| crystal | space group | case | functional | remark | mean atomic volume [Å³ per atom] | measured |
|---|---|---|---|---|---|---|
| monoclinic Zn2As3Br | C2/c | - | LDA | - | 21.2 | - |
| monoclinic HgPtCl6 | C2/m | [001] axis strained uniaxially by +3% | r2SCAN+D3(BJ) | - | 24.9 | - |
| monoclinic Sr4P3N | Cm | - | r²SCAN | - | 31.3 | - |
| Sc2Si4O11 | P-1 | - | MACE-MPA-0+D3(BJ) (machine-learned potential) | - | 14.5 | - |
| trigonal Y3As2Bi | P-3m1 | biaxially strained by -0.8% in the (0001) plane | PET-OMat-S (machine-learned potential) | - | 26.7 | - |
| SiC | Cm | - | PET-MAD-S 1.6 (machine-learned potential) | - | 10.5 | SiC (R3m): volume 10.36 Å³/atom (diffraction) |
| rhombohedral TaZr3Mo3Al | R3 | - | optB86b-vdW | - | 18.1 | - |
| trigonal Ti2TaNbN4 | P3m1 | - | SevenNet-l3i5 (machine-learned potential) | - | 12.7 | - |
| orthorhombic SrMg2O3 | Immm | - | r²SCAN | - | 12.2 | - |
| monoclinic Ca2Fe3CoSi2P2 | C2 | - | PBEsol | - | 14.1 | - |
| orthorhombic V3B4 | Immm | [100] axis strained uniaxially by -1% | r²SCAN | - | 8.4 | unstrained V3B4 (Immm): volume 8.52 Å³/atom (diffraction) |
| cubic Hf3TaAs | Pm-3m | - | WC | - | 22.8 | - |
| tetragonal NbAg5 | P4/mmm | - | HISS | - | 17.5 | - |
| trigonal CMo2 | P-3m1 | biaxially strained by +0.75% in the (10-10) plane | WC | - | 12.5 | - |
| hexagonal LaSc3 | P-6m2 | - | SevenNet-l3i5 (machine-learned potential) | - | 27.2 | - |
| tetragonal Y2AuIn | P4/mmm | - | PBEsol | - | 24.0 | - |
| Zn3Hg3SeTe5 | Pmm2 | - | r2SCAN+D4 | - | 30.4 | - |
| orthorhombic Sr2Bi2O7 | Imma | [001] axis strained uniaxially by -2.4% | r²SCAN | - | 15.0 | - |
| trigonal Ta5VCN5 | P3m1 | - | SevenNet-0 (machine-learned potential) | - | 10.8 | - |
| tetragonal LaIr2Al2 | I4/mmm | - | PBEsol | - | 18.6 | - |
| tetragonal HfCdZn | P4/nmm | - | PBEsol | - | 18.5 | - |
| In2GaAlAs3P | Cm | - | vdW-DF | - | 27.4 | - |
| triclinic Y2Cl2I3Br | P1 | - | PET-OMat-S+D3(BJ) (machine-learned potential) | - | 37.9 | - |
| orthorhombic HfPtGe | Pnma | - | r²SCAN | - | 16.8 | - |
| monoclinic NbNO | C2/m | - | BLYP | - | 14.3 | NbNO (P21/c): volume 10.65 Å³/atom (diffraction) |
| C40 TiSi2 | P6_222 | - | r²SCAN | - | 14.0 | TiSi2 (Fddd): volume 14.14 Å³/atom (diffraction) |
| orthorhombic SnS2 | Pna2_1 | - | PET-OMAD-S+D3(BJ) (machine-learned potential) | doubtful: it relaxed to a cell whose proportions differ from the given one's by over 8% | 24.7 | - |
| tetragonal Ca4HgO5 | I4/m | - | AM05 | - | 13.8 | - |
| trigonal TiWC | P31m | - | r2SCAN+SOC | - | 12.5 | - |
| tetragonal CrRh4CuGa2 | P4/mmm | P = 10 GPa | r²SCAN | - | 12.7 | - |
| monoclinic Zr3Ti6CN2 | C2/m | - | PET-OMat-S (machine-learned potential) | - | 15.4 | - |
| rhombohedral In3Al2AsSb4 | R3m | P = 4.5 GPa | BEEF-vdW | - | 30.3 | - |